Benchmark for C14H8Br2 (C2/c)

Volume
- calculated, r2SCAN+rVV10: 10.96 Å³/atom
- measured: 11.50 Å³/atom (223 K, diffraction)